Simulation summary

Fe2O3 in R-3c, -1% biaxial strain in the (0001) plane; DFT (r2SCAN); total magnetic moment per atom: 0.4 μB/atom; vs measured: unstrained Fe2O3 (α (hematite), R-3c): saturation moment per atom = 0.002 μB (in a saturating field, along perpendicular to [111], weak ferromagnetic moment of canted antiferromagnet)
CoFe2O4 (cobalt ferrite) in Fd-3m, -3% biaxial strain in (001), no Poisson relaxation; PBE+U; total magnetic moment per atom: 1.9 μB/atom; vs measured: unstrained CoFe2O4 (spinel, Fd-3m): saturation moment per atom = 0.529 μB
CuSc2S3Se in P-6m2, uniaxial strain ∥ [11-20]: -0.75%; DFT (LDA); total magnetic moment per atom: 0.0 μB/atom
FeCoB2 in Pmc21, -1.2% biaxial strain in the (001) plane; vdW-DF-C09; total magnetic moment per atom: 0.3 μB/atom
Co-Ag-Cu compound Co4AgCu3 in I4/mmm, uniaxial strain ∥ [001]: +1.6%; optB86b-vdW; total magnetic moment per atom: 0.9 μB/atom
Ni3Fe in C2/m, +1% biaxial strain in the (001) plane, other dimensions held; DFT (PBE) (remark: doubtful); total magnetic moment per atom: 1.2 μB/atom; vs measured: unstrained Ni3Fe (Cu3Au type, Pm-3m): saturation moment per atom = 1.2 μB (ordered, approximate)
AgCrTe2 in R3m, +1% biaxial strain in the (0001) plane; r2SCAN+rVV10; total magnetic moment per atom: 0.8 μB/atom
MnS (manganese monosulfide) in P63/mmc, -3.6% strain along [0001], no Poisson relaxation; DFT (PBE); total magnetic moment per atom: 0.0 μB/atom
cobalt chromium germanide (CoCrGe2) in P21, uniaxial strain ∥ [001]: -1%; DFT (PBE); total magnetic moment per atom: 0.2 μB/atom
wolframite-type iron(II) tungstate, [100]–[010] shear strain: +1.5%; DFT (PBE); total magnetic moment per atom: 0.7 μB/atom
FeBiBr in Pmn21; DFT (PBEsol); total magnetic moment per atom: 0.7 μB/atom
Co-Fe compound CoFe in Cmmm, uniaxial strain ∥ [001]: +1%; vdW-DF; total magnetic moment per atom: 2.1 μB/atom; vs measured: unstrained Fe0.5Co0.5 (Pm-3m): saturation moment per atom = 2.42 μB (magnetization)
La-Ru-Pb compound LaRu3Pb2 in P6/mmm; RPBE; total magnetic moment per atom: 0.2 μB/atom
Hf-Nb-Fe compound HfNbFe4 in F-43m; DFT (PBEsol); total magnetic moment per atom: 0.9 μB/atom
tantalum chromium oxide (Ta2CrO6) in P42/mnm; PBE+U; total magnetic moment per atom: 0.0 μB/atom
Mn2PCl in R-3m, P = 4.5 GPa; DFT (PBE); total magnetic moment per atom: 0.0 μB/atom
vanadium tin sulfide (VSn2S6) in P-3m1, +2% biaxial strain in (0001), no Poisson relaxation; DFT (LDA); total magnetic moment per atom: 0.1 μB/atom
potassium nickel oxide (K2NiO2) in I4/mmm, -3.6% biaxial strain in (001), no Poisson relaxation; TASK; total magnetic moment per atom: 0.4 μB/atom
Tl2CrMnCl6 in P4/mmm; DFT (PBE); total magnetic moment per atom: 0.9 μB/atom
Mn-Fe-Pt-Ni compound MnFePtNi in Cmmm; DFT (LDA) (remark: doubtful); total magnetic moment per atom: 0.8 μB/atom
HfCo2 in Fd-3m; AM05; total magnetic moment per atom: 0.2 μB/atom
BaCrSb2 in I4/mmm, at 3 GPa; DFT (PBEsol); total magnetic moment per atom: 0.0 μB/atom
platinum rhenium selenide (PtReSe4) in P3m1, P = 1.5 GPa; DFT (LDA); total magnetic moment per atom: 0.1 μB/atom
VFeB in P-62m; DFT (PBEsol) (remark: doubtful); total magnetic moment per atom: 0.1 μB/atom
Mn-Fe-Co compound MnFe2Co in Cmmm, +4.5% biaxial strain parallel to (100); rVV10; total magnetic moment per atom: 1.8 μB/atom
terbium rhodium silicide (TbRhSi3) in I4mm, +1.5% biaxial strain in (001), no Poisson relaxation; DFT (PBE); total magnetic moment per atom: 1.2 μB/atom
VBiN2Br2 in Amm2; r2SCAN+rVV10; total magnetic moment per atom: 0.0 μB/atom
MnBiO2F2 in C2/c; DFT (r2SCAN); total magnetic moment per atom: 0.7 μB/atom
iron gallium silicide (Fe9Ga2Si) in I4/mmm; vdW-DF-cx; total magnetic moment per atom: 1.5 μB/atom
NaCoVF6 in P321; PBE+U; total magnetic moment per atom: 0.1 μB/atom
Hg2NiOF4 in Cmc21; PBE+U; total magnetic moment per atom: 0.2 μB/atom
Nb-Co-Cu compound NbCoCu in Imma, +0.8% biaxial strain parallel to (001); DFT (LDA); total magnetic moment per atom: 0.0 μB/atom